Calculated properties

Compound	Space group	Functional	Average volume per atom [Å³/atom]	measured
SrGaAtO6	P-31c	DFT (r2SCAN)	14.5	-
Ag5PS4Br2	Amm2	DFT (r2SCAN)	22.6	-
GdYbAgS3	C2/m, no. 12	DFT (r2SCAN)	21.9	-
Fr4CdAs2	R-3m, no. 166	r²SCAN+rVV10	48.7	-
Tl2Ac2PaS6	C2/m	r²SCAN+rVV10	31.9	-
KNa2VBr6	R3, no. 146	r²SCAN+U+rVV10	29.8	-
KCuS	Pnma, no. 62	r²SCAN+rVV10	28.6	-
Li5ScPd6	Cmmm, no. 65	DFT (r2SCAN)	13.8	-
VCoIr2	P4/mmm, no. 123	DFT (r2SCAN)	12.9	-
thortveitite-type Mg2As2O7	C2/m	DFT (r2SCAN)	11.8	volume 11.77 Å³/atom (diffraction)
Co2Pd	P-3m1	DFT (r2SCAN)	12.3	-
Ca2Cu4Si3P	P4mm, no. 99	DFT (r2SCAN)	15.8	-
Li3TiV3O8	C2/m, no. 12	r²SCAN+U	9.7	-
MnSc3O7	P2_1, no. 4	r²SCAN+U	10.7	-
(NH4)2Cu3(PO3F)4	P2_1/c, no. 14	r²SCAN+U+rVV10	10.0	volume 10.22 Å³/atom (120 K, diffraction)
MnCo2	Cmcm, no. 63	DFT (r2SCAN)	11.7	-
double perovskite Ba2HoRuO6	-	DFT (r2SCAN)	14.5	volume 14.51 Å³/atom (diffraction)
Ra2MnUO6	Fm-3m, no. 225	r²SCAN+U	15.8	-
YAg8Zn4	I4/mmm, no. 139	DFT (r2SCAN)	17.2	-
Hf4V2Al3C3	C2/c	DFT (r2SCAN)	14.8	-
Co2VSe4	C2/m, no. 12	DFT (r2SCAN)	17.6	-
KAlBr6	P1, no. 1	r²SCAN+rVV10	33.5	-
Tl2O	R-3m, no. 166	r²SCAN+rVV10	22.6	volume 22.51 Å³/atom (diffraction)
Cu15Ga4Si	P4/mmm, no. 123	DFT (r2SCAN)	12.0	-
ScZrC	C2/m, no. 12	DFT (r2SCAN)	17.4	-
MnRhAu2	I-4m2, no. 119	DFT (r2SCAN)	15.8	-
Ti3Rh2Cu	P4/mmm, no. 123	DFT (r2SCAN)	14.6	-
Dy2Pt7In16	Cmmm, no. 65	DFT (r2SCAN)	21.7	volume 21.27 Å³/atom (diffraction)
Na3TlCe2Se6	C2/m, no. 12	r²SCAN+rVV10	26.5	-
Ni(C2H8N2)(C2O4)	C2/m, no. 12	r²SCAN+rVV10	8.2	volume 8.53 Å³/atom (293 K, diffraction)
La2ScSi2	Immm, no. 71	DFT (r2SCAN)	25.8	-
RhCuGa6	Cmmm, no. 65	DFT (r2SCAN)	17.0	-